Computed values

| Compound | Space group | Case | Method | Remark | Result | lab value |
|---|---|---|---|---|---|---|
| BaSrRuTiO₆ | P4₂/mmc | - | r2SCAN | doubtful | density of electronic states g(E) within roughly 0.4 eV on either side of the Fermi level 0.185 states/eV per atom; maximum local spin moment 1.094 μB | - |
| Al₄HfZrC₅ | R3m | ε_biax = -2% in the (0001) plane | PBE | - | calculated band gap Eg 0.00 eV | - |
| Ba₃Lu₂S₆ | I4/mmm | - | PBEsol | - | directionally averaged hole effective mass (harmonic mean) 0.620 m₀ | - |
| Si₂GeSn | Pm | - | PBE | - | lattice constant a 7.132 Å; b 4.122 Å; c lattice constant 7.166 Å; density ρ 4.133 g/cm^3; mean NN distance 2.451 Å; β (conventional cell) 109.2 degrees | - |
| ZrSnS₂Se₂ | P3m1 | - | HSE06@PBE | - | calculated direct band gap 2.058 eV | - |
| MgO | P6₃/mmc | - | PBEsol | - | minimum optical phonon frequency ω_min at the Γ point (imaginary modes negative) -35.33 cm⁻¹; direction-averaged optical dielectric constant 2.668 | MgO (Fm-3m): electronic permittivity = 2.95 (table mostly at 300 K) |
| SiSn | P6₃mc | - | LDA | - | V/N 26.7 Å3/atom | - |
| fcc Ti | - | - | r2SCAN | - | V/N 17.4 Å3/atom | Ti (P63/mmc): volume = 17.64 Å³/atom (diffraction) |
| Zr₂S₂SeTe | P3m1 | - | PBE+D3(BJ) | - | formation energy from the elements -1.38 eV atom⁻¹ | - |
| LiCdF₃ | Pm-3m | - | r2SCAN | without LO-TO splitting | highest-frequency Γ mode without LO–TO splitting 618 cm⁻¹ | - |
| BaPbZr₂O₆ | Pmm2 | under uniaxial strain of +1.5% in the [001] direction | rVV10 | - | V/N 15.3 Å3/atom | - |
| VSi₅C₆ | P-4m2 | uniaxial ε_[001] = +2.25%, ε⊥ = 0 | AM05 | - | density of electronic states g(E) within roughly 0.4 eV on either side of the Fermi level 0.218 states/eV per atom | - |
| TaNbW₂ | C2/c | - | optB88-vdW | - | V/N 16.9 Å3/atom | - |
| Ge3Si | P63mc | - | GFN1-xTB (tight binding) | doubtful: the gap is so narrow that the bands may be crossed or inverted | calculated band gap Eg 0.02 eV | - |
| ErS | F-43m | -0.75% biaxial strain in the (001) plane | PBE | - | density of electronic states g(E) within roughly 0.2 eV on either side of the Fermi level 3.734 states/eV per atom; Fermi-surface average of vF 0.464 10⁵ m/s; near-EF spin polarization -83.24 %; maximum local spin moment 2.325 μB; ΔE vs. the undeformed cell 0.387 meV/atom; ⟨σ∥⟩ (tension positive) -0.249 GPa | - |
| VSnS₄ | - | nanosheet | PBE | doubtful | near-EF spin polarization 68.48 %; maximum local spin moment 0.806 μB | - |
| monoclinic HfO₂ | - | +3.6% [001]/[010] shear strain | PET-OMAD-S (machine-learned potential) | - | ΔE vs. the undeformed cell 4.601 meV/atom; τ_shear 3.594 GPa | - |
| Y₂O₂Te | I4/mmm | ε_biax = -1% in the (001) plane | PBE | - | electron effective mass 1.99 m₀ | - |
| K₅Cl₃Br₂ | Immm | - | PBE | doubtful: it includes the strain energy of another functional's geometry | formation energy from the elements -1.93 eV atom⁻¹ | - |
| Fe4SnGe7 | Amm2 | +1% biaxial strain in the (100) plane | SevenNet-l3i5 (machine-learned potential) | - | V/N 15.3 Å3/atom | - |
| HfGeO₄ | I4₁/a | under 5 GPa pressure | r2SCAN | - | electron effective mass 0.79 m₀ | - |
| Zr₂CoNiSi₄ | Pm | ε_biax = +1.5% in the (001) plane | PBEsol | - | lattice constant a 5.265 Å; b 3.747 Å; c lattice constant 6.037 Å; density ρ 5.753 g/cm^3; mean NN distance 2.397 Å; min. Ni–1NN distance 2.294 Å | - |
| GaGe₂InTe₅ | P3m1 | in the unit cell of ScGe₂InTe₅ | rev-vdW-DF2 | - | density of electronic states g(E) within roughly 0.2 eV on either side of the Fermi level 0.346 states/eV per atom | - |
| CaF₂ | Pnma | - | LDA | - | electron effective mass 0.53 m₀ | - |